Calculated properties

- 1T-tantalum diselenide, [1$\bar{1}$00] axis strained uniaxially by -2%: rev-vdW-DF2 volume 21.9 Å³ per atom [observed: unstrained TaSe2 (P63/mmc): volume = 21.75 Å³/atom (diffraction)]
- CaCd$_2$Zn$_2$S$_5$ (R3m): r2SCAN (remark: without LO-TO splitting) highest zone-center phonon frequency 365 cm⁻¹
- Y$_2$Si$_2$CN$_6$ (Immm): SG4 (remark: doubtful: it includes the strain energy of another functional's geometry) energy of mixing from Y2C3N6 and Y2Si3N6 in the C2/m structure 236.2 meV/atom
- HfSc$_2$Ru$_3$ (P4/mmm): PBEsol lowest optical phonon at the zone centre (negative if imaginary) 78.54 cm⁻¹, resistivity from phonons at 300 K (along c) 5.871 μΩ cm, electrons' mean free path at 300 K 16.68 nm
- MgZr$_2$Rh (P4mm), [110] axis strained uniaxially by +0.5%: MS-B86bl computed band gap 0.00 eV
- Pb$_5$Si$_3$ (Amm2): PET-OMAD-S (machine-learned potential) lowest optical phonon at the zone centre (negative if imaginary) -30.73 cm⁻¹
- sphalerite (zinc sulfide): r2SCAN computed band gap 2.72 eV [observed: band gap = 3.68 eV (zinc blende, direct, bulk)]
- CuCd$_2$GaS$_4$ (I$\bar{4}$): LDA volume 20.7 Å³ per atom
- Ta$_4$WRe (P4/mmm): PET-OMat-S (machine-learned potential) volume 17.2 Å³ per atom
- V$_2$MoO$_8$ (Cmm2), [010] axis strained uniaxially by -2.25%: HSE12 computed smallest direct gap 3.154 eV
- D022 TaAl3 (I4/mmm), -0.5% biaxial strain in the (100) plane: r2SCAN lattice constant c 8.462 Å, density 7.000 g/cm³, mean distance to the nearest neighbour 2.709 Å, shortest distance from Al to its first shell of neighbours 2.709 Å, longest distance from Al to its first shell of neighbours 2.860 Å, strain normal to the (100) plane 0.294 % [observed: unstrained TaAl3 (I4/mmm): density = 7.02 g/cm³ (given as specific gravity); unstrained TaAl3 (D0_22 type, I4/mmm): c = 8.553 Å]
- CaPtNiGa$_2$ (I$\bar{4}$m2): PBEsol formation energy -0.63 eV per atom
- AgHg$_2$InSe$_4$ (I$\bar{4}$2m): PBEsol bulk modulus 53 GPa
- beta-gallium selenide, at a pressure of 0.5 GPa: r²SCAN+D3(BJ) mean lattice thermal conductivity at 300 K 19.02 W/(m K), lattice thermal conductivity across the c axis at 300 K 27.23 W/(m K), lattice thermal conductivity along the c axis at 300 K 2.604 W/(m K), mean lattice thermal conductivity at 300 K with a single isotope of each element 20.12 W/(m K) [observed: GaSe (P-6m2) at ambient pressure: thermal conductivity = 16.2 W/(m K) (single crystal, in the basal plane, 300 K, read from curves of Guseinov & Rasulov 1966), thermal conductivity = 2 W/(m K) (single crystal, along c, 300 K, read from curves of Guseinov & Rasulov 1966); GaSe (phase not stated) at ambient pressure: thermal conductivity = 9 W/(m K) (in the basal plane)]
- Ti$_2$CuPd$_5$ (I4/mmm): WC net magnetic moment 0.12 μB per atom
- K$_2$LaYO$_4$ (P2/m): r²SCAN+D3(BJ) static dielectric constant 15.4
- TiTaAlC (P-6m2): HSE12s computed band gap 0.00 eV
- HgZn$_3$S$_2$Se$_2$ (P3m1): LAK volume 23.7 Å³ per atom
- MoIr$_5$ (Cmmm), at a pressure of 12 GPa: PET-OMat-S (machine-learned potential) (remark: without LO-TO splitting) highest zone-center phonon frequency 245 cm⁻¹
- VRh7 (Fm-3m): rev-vdW-DF2 formation energy -0.19 eV per atom
- Ba2LaAgF8 (I4/mmm): PET-MAD-S 1.6 (machine-learned potential) bulk modulus 64 GPa
- LaAs$_2$P (Pm): PET-OMat-S (machine-learned potential) bulk modulus 60 GPa
- La$_2$Al$_3$Ga (Pmm2), lattice fixed to that of La$_2$Al$_3$Si: HSE06 (remark: doubtful) density of states within about 0.2 eV of the Fermi level 0.473 states/eV per atom
- Ta2CO (P-3m1): HSEsol+SOC volume 11.0 Å³ per atom
- Pb$_2$MgSnSe$_4$ (P2/m), [010] axis strained uniaxially by +2.25%: r2SCAN lattice constant a 7.270 Å, lattice constant b 4.311 Å, lattice constant c 7.318 Å, density 6.714 g/cm³, mean distance to the nearest neighbour 2.918 Å, shortest distance from Se to its first shell of neighbours 2.818 Å
- HfZr$_3$ (Pmm2): WC (remark: doubtful) mean Fermi velocity 2.826 10⁵ m/s
- GeSiO$_4$ (Cmmm), at a pressure of 6 GPa: LDA computed smallest direct gap 3.234 eV
- ZnGa$_3$Si$_4$ (Imm2): HSE06 (remark: doubtful: it includes the strain energy of another functional's geometry) formation energy 0.39 eV per atom
- Ni$_2$AuGa (Cmmm): PBEsol lowest optical phonon at the zone centre (negative if imaginary) 38.37 cm⁻¹
- Eu2Cu2In (Immm): PBEsol volume 22.2 Å³ per atom
- C54 TiSi2 (Fddd), -1% biaxial strain in the (010) plane: PBEsol volume 13.5 Å³ per atom [observed: unstrained TiSi2 (Fddd): volume = 14.14 Å³/atom (diffraction)]
- CoSn2 (I4/mcm), +1.5% uniaxial strain along [110]: PBEsol volume 17.9 Å³ per atom [observed: unstrained CoSn2 (I4/mcm): volume = 18.42 Å³/atom (diffraction)]